When monoclinic ZnTeO4 [P2/c, No. 13] (+3.6% biaxial strain in the (010) plane, other dimensions held) is calculated with DFT-PBEsol, the computed lowest direct band-gap energy E_dir is 0.613 eV.
When rhombohedral CsK2BiF6 [R3, No. 146] is calculated with GW (G0W0 from r2SCAN), the computed lowest direct band-gap energy E_dir is 7.780 eV.
We ran PBEsol+D3(BJ) on orthorhombic Na2PbI4 [Cmmm, No. 65] (+2.4% biaxial strain in the (001) plane, other dimensions held) and found that its computed lowest direct band-gap energy E_dir is 3.003 eV.
When tetragonal K2TeBr4 [I4/mmm, No. 139] is calculated with BEEF-vdW, the computed lowest direct band-gap energy E_dir is 1.740 eV.
When zinc-blende CdTe [F-43m] (-1% biaxial strain in the (111) plane) is calculated with DFT-HSE06, the computed lowest direct band-gap energy E_dir is 1.532 eV. As measured, unstrained CdTe (F-43m) has a band gap of 1.44 eV.
We ran HISS+SOC on trigonal RaCd2Sb2 [P-3m1, No. 164] (at 6 GPa) and found that its computed lowest direct band-gap energy E_dir is 0.846 eV.
We ran DFT-HSE06 on tetragonal Pb6ZnTe7 [I4/mmm, No. 139] and found that its computed lowest direct band-gap energy E_dir is 1.181 eV.
We ran TASK on chalcopyrite AgAlTe2 (at 2 GPa) and found that its computed lowest direct band-gap energy E_dir is 2.722 eV. Experiment gives AgAlTe2 (I-42d) at ambient pressure a band gap of 2.27 eV.
When cubic NbOsAs [F-43m, No. 216] is calculated with DFT-HSE06, the computed lowest direct band-gap energy E_dir is 2.250 eV and the harmonic mean of the directional hole effective masses is 0.464 m0.
When rhombohedral MgCaO2 [R-3m, No. 166] (on the lattice of MgCdO2) is calculated with vdW-DF2, the computed lowest direct band-gap energy E_dir is 4.270 eV.
We ran DD-r2SCANH on tetragonal ordered Mg0.25Cd0.5Hg0.25Se [I-42m, No. 121] (-1.2% biaxial strain in the (001) plane) and found that its computed lowest direct band-gap energy E_dir is 1.911 eV.
When rhombohedral Pb3MoO6 [R-3, No. 148] is calculated with DFT-PBEsol, the computed lowest direct band-gap energy E_dir is 1.109 eV.
When orthorhombic BeHgCdS3 [Imm2, No. 44] is calculated with r2SCAN50, the computed lowest direct band-gap energy E_dir is 4.424 eV.
We ran DFT-HSE06 on Pb2SeTe [R-3m] (-3% biaxial strain in the (0001) plane) and found that its computed lowest direct band-gap energy E_dir is 0.813 eV, its strain-induced change in total energy is 13.05 meV/atom and its average in-plane stress (tensile positive) is -2.244 GPa. In the lab, unstrained PbSe0.5Te0.5 (alloy, Fm-3m) shows a band gap of 0.3 eV (300 K, optical gap).
When trigonal WSTe [P-3m1, No. 164] (+2.4% biaxial strain in the (0001) plane) is calculated with LDA+SOC (remark: doubtful: the gap is so narrow that the bands may be crossed or inverted), the computed lowest direct band-gap energy E_dir is 1.006 eV.
We ran LDA+U on trigonal Zn2Al2Se3Te2 [P-3m1, No. 164] and found that its computed lowest direct band-gap energy E_dir is 0.641 eV.
When Mg2Zn2S3Te [Amm2] (at 2 GPa) is calculated with DFT-r2SCAN, the computed lowest direct band-gap energy E_dir is 1.615 eV.
We ran DFT-HSE06 on tetragonal ordered Cd0.5Zn0.5S0.5Se0.5 [P-4m2, No. 115] and found that its computed lowest direct band-gap energy E_dir is 2.062 eV. Experiment gives Cd0.5Zn0.5S0.5Se0.5 (wurtzite, P63mc) a band gap of 2.43 eV (film, 300 K, optical transmission).
We ran HISS on trigonal ordered GaP0.5Sb0.5 [P3m1, No. 156] (-1% uniaxial strain along [1-100]) (remark: doubtful) and found that its computed lowest direct band-gap energy E_dir is 0.208 eV.
When Al4AsSb3 [R3m] (on the lattice of Ga4AsSb3) is calculated with HSEsol+SOC, the computed lowest direct band-gap energy E_dir is 0.858 eV.
We ran r2SCAN50 on triclinic Ca4TiN4 [P-1, No. 2] and found that its computed lowest direct band-gap energy E_dir is 5.156 eV.
When chalcopyrite CdSiAs2 (+2% biaxial strain in the (100) plane, other dimensions held) is calculated with DFT-HSE06, the computed lowest direct band-gap energy E_dir is 1.145 eV, the strain-induced change in total energy is 8.693 meV/atom and the average in-plane stress (tensile positive) is 2.780 GPa. Experimentally, unstrained CdSiAs2 (I-42d) has a band gap of 1.6 eV.
We ran N12 on trigonal In2AlP2As [P3m1, No. 156] and found that its computed lowest direct band-gap energy E_dir is 1.280 eV.
We ran DD-RSH-CAM on rhombohedral ZnHfO3 [R3c, No. 161] and found that its computed lowest direct band-gap energy E_dir is 6.774 eV.
When orthorhombic SiTe [Cmc21, No. 36] (-3% biaxial strain in the (010) plane, other dimensions held) is calculated with r2SCAN+D3(BJ), the computed lowest direct band-gap energy E_dir is 0.602 eV.
We ran GW (G0W0 from r2SCAN) on wurtzite ZnTe [P63mc, No. 186] (+1.12% shear strain between [0001] and [1-100]) and found that its computed lowest direct band-gap energy E_dir is 2.519 eV. Experiment gives ZnTe (P63mc) a band gap of 2.3 eV (nanostructure, micro-photoluminescence of single nanowires at room temperature).
When orthorhombic AcAg2BS4 [I222, No. 23] (-2.4% uniaxial strain along [100]) is calculated with rMGGAC, the computed lowest direct band-gap energy E_dir is 1.124 eV.
We ran PBEsol0 on triclinic LaYO4 [P1, No. 1] (+4.5% biaxial strain in the (010) plane, other dimensions held) and found that its computed lowest direct band-gap energy E_dir is 5.348 eV, its strain-induced change in total energy is 40.42 meV/atom and its average in-plane stress (tensile positive) is 9.310 GPa.
When rhombohedral CS14 [R-3m, No. 166] (at 1.5 GPa) is calculated with RS-DDH, the computed lowest direct band-gap energy E_dir is 4.012 eV.
We ran DFT-HSE06 on AuInS2 [I-42d] (on the lattice of AgInS2) and found that its computed lowest direct band-gap energy E_dir is 0.338 eV.
When tetragonal ordered Ba0.5Sr0.5Te [P4/mmm, No. 123] (at 1 GPa) is calculated with DFT-r2SCAN, the computed lowest direct band-gap energy E_dir is 1.986 eV.
When monoclinic SrMg3SnN4 [Cm, No. 8] is calculated with DD-r2SCANH, the computed lowest direct band-gap energy E_dir is 2.544 eV.